Computed values

crystal  symmetry  case  measured  method  remark  result
ordered Sc₀.₅Al₀.₅N  P3m1, No. 156  10 GPa  -  r²SCAN  -  static permittivity 155
ZrBaO₂  R3m, No. 160  -2% strain applied along the [0001] axis  -  GGA-PBE  -  mean Fermi velocity 1.801 10⁵ m/s; energy relative to the unstrained cell 2.355 meV/atom; uniaxial stress, positive in tension -1.598 GPa
Co  Fm3̄m, No. 225  -  Debye temperature 410 K (cubic)  r²SCAN  -  elastic Debye temperature 523.2 K
ordered Ge₀.₂₅Si₀.₇₅O₂  C2/m, No. 12  +2% strain applied along the [001] axis  -  HSE  -  calculated smallest direct gap 5.763 eV
VO2  Fm-3m  -  -  HSEsol  -  net moment 0.3 μB per atom
CsCl-type CsBr  Pm3̄m, No. 221  -1.2% isotropic strain within the (110) plane  -  PET-OMAD-S (machine-learned potential)  -  energy relative to the unstrained cell 1.096 meV/atom; mean in-plane stress, positive in tension -0.396 GPa
Sn₂TiSiO₈  P3m1, No. 156  2 GPa  -  GGA-PBEsol  -  calculated band gap 3.2 eV
delta-AuSn  P63/mmc  -  -  WC  -  density of states within about 0.2 eV of the Fermi level 0.327 states/eV per atom; mean Fermi velocity 11.50 10⁵ m/s
WO3  P4/nmm  -  WO3 (P21/c): smallest direct gap 3.5 eV (direct optical gap, photoelectrochemical)  PBE+SOC  -  calculated smallest direct gap 0.507 eV
GeSb₂S₄  R3m, No. 160  -  -  rVV10  doubtful: the gap is so narrow that the bands may be inverted  hole mass (harmonic mean over directions) 0.455 m_e
Ni₃VSi₈  Cmmm, No. 65  -  -  GGA-PBE  -  volume 14 Å³ per atom
willemite-II Si3N4  I-43d  -  Si3N4 (P63/m): volume 10.40 Å³/atom (295 K, diffraction)  LDA  -  volume 9 Å³ per atom
NbCrN2  P4/mmm  -1.5% uniaxial strain along [100]  -  LDA  -  net moment 0.6 μB per atom
Cu₅MnLa  Pnma, No. 62  -  -  GGA-PBE  -  largest spin moment on one atom 3.830 μB
InSc3N4  Pm  on the lattice of InGa3N4  -  SCAN  -  mean electron mass 0.47 electron masses
Sn4S2SeTe  Pm  -1.5% biaxial strain in the (001) plane  -  LDA  -  energy relative to the unstrained cell 3.337 meV/atom; mean in-plane stress, positive in tension -1.348 GPa
BiSbTe3  -  sheet  -  LDA  -  ionization potential 5.3 eV
TaVO₄  Cmc2₁, No. 36  cell parameters taken from ScTaO₄  -  GGA-PBE  -  net moment 0.3 μB per atom
TiO₂  Fd3̄m, No. 227  (001) plane strained biaxially by +2.25%, remaining dimensions unchanged  -  LDA  -  mean distance to the nearest neighbour 1.822 Å; shortest distance from O to its first shell of neighbours 1.822 Å; longest distance from O to its first shell of neighbours 1.822 Å
ordered Hf₀.₅Ti₀.₅GeO₄  Cm, No. 8  -  -  r²SCAN  doubtful  mean electron mass 3.92 electron masses
MoHfSeTe₃  P3m1, No. 156  -  -  rev-vdW-DF2  -  volume 26 Å³ per atom
SnCdSe₂  P4mm, No. 99  -  -  rVV10  -  mean Fermi velocity 4.486 10⁵ m/s
AgY₆Mg  P6̄m2, No. 187  -  -  SevenNet-l3i5 (machine-learned potential)  -  lowest optical phonon at the zone centre (negative if imaginary) -77.11 cm⁻¹
Li2SrNb2O7  I4/mmm  -  volume 11.76 Å³/atom (diffraction)  SevenNet-l3i5 (machine-learned potential)  -  volume 12 Å³ per atom